AgC12N2H8Cl (C2): calculated and measured properties

Volume: calculated: r²SCAN+rVV10 10.4 Å³/atom | expt.: 11.08 Å³/atom (296 K, diffraction)